DFT results

With MACE-MPA-0 (machine-learned potential), we obtain for BaNbO6PbTa (space group I4/mmm) a volume of 14 Å³ per atom.
With mBEEF, we obtain for Cl3RbSr (space group P4/mbm) a volume of 35 Å³ per atom.
In the lab, Ba2Sb2Zn (Ibam) shows a volume of 35.37 Å³/atom (200 K, diffraction). With DFT-PBEsol, we obtain for Ba2Sb2Zn (space group Cmc2_1) a volume of 35 Å³ per atom.
With hybrid DFT (HSE06), we obtain for CdLi2Rb2Se4Zn (space group C222) a volume of 26 Å³ per atom.
With PET-OMat-S (machine-learned potential), we obtain for Ca2Rh (space group I4/mcm) a volume of 26 Å³ per atom.
As measured, SrO2 (I4/mmm) has a volume of 13.76 Å³/atom (diffraction). With hybrid DFT (HSE06), we obtain for strontium dioxide (SrO2) (space group Immm) a volume of 15 Å³ per atom.
Calculations on NiSiTa (space group F-43m) with DFT (r2SCAN) yield a volume of 15 Å³ per atom.
Calculations on Ag2CuY3 (space group P4/mmm) with r2SCAN+D3(BJ) yield a volume of 22 Å³ per atom.
Calculations on Br2CdClCs (space group P4/mmm) with LAK yield a volume of 33 Å³ per atom.
With DFT-PBEsol, we obtain for Co2Hf2Zn (space group Immm) (remark: doubtful: it relaxed to a cell whose proportions differ from the given one's by over 8%) a volume of 15 Å³ per atom.
When TlCl (Pm-3m) is measured, the volume is 29.68 Å³/atom (diffraction). With DFT (r2SCAN), we obtain for thallous chloride (TlCl) (space group Fm-3m) a volume of 33 Å³ per atom.
Calculations on AgCuPd3Sr (space group P6_3/mmc) with DFT-PBEsol yield a volume of 18 Å³ per atom.
Calculations on S2SeSr8Te5 (space group Immm) with MACE-MPA-0+D3(BJ) (machine-learned potential) yield a volume of 33 Å³ per atom.
With DFT (r2SCAN), we obtain for AgBO4Zn2 (space group I-42m) a volume of 10 Å³ per atom.
Calculations on Al6Co (space group P-1) with DFT-PBEsol yield a volume of 15 Å³ per atom.
With DFT (r2SCAN), we obtain for In2AlGa5P6Sb2 (space group Pm) a volume of 24 Å³ per atom.
Calculations on AlGa4Sb5 (space group I-4m2) with hybrid DFT (HSE06) yield a volume of 29 Å³ per atom.
Calculations on ZrTaPtGe2 (space group Cm) with SevenNet-0 (machine-learned potential) yield a volume of 18 Å³ per atom.
With r2SCAN+D3(BJ), we obtain for MoO5Zr (space group C2/c) a volume of 16 Å³ per atom.
With Stillinger-Weber (force field), we obtain for Hg3SeTe2 (space group Imm2) a volume of 32 Å³ per atom.
With mBEEF, we obtain for TiPdSi (space group P-62m) a volume of 15 Å³ per atom.
Calculations on As3In5P2 (space group C2) with hybrid DFT (HSE06) yield a volume of 27 Å³ per atom.
With rMS-RPBEl, we obtain for Ca3O9ScTi2 (space group P-3m1) a volume of 13 Å³ per atom.
Calculations on Cd3HgS4 (space group Pmn2_1) with DFT (r2SCAN) yield a volume of 26 Å³ per atom.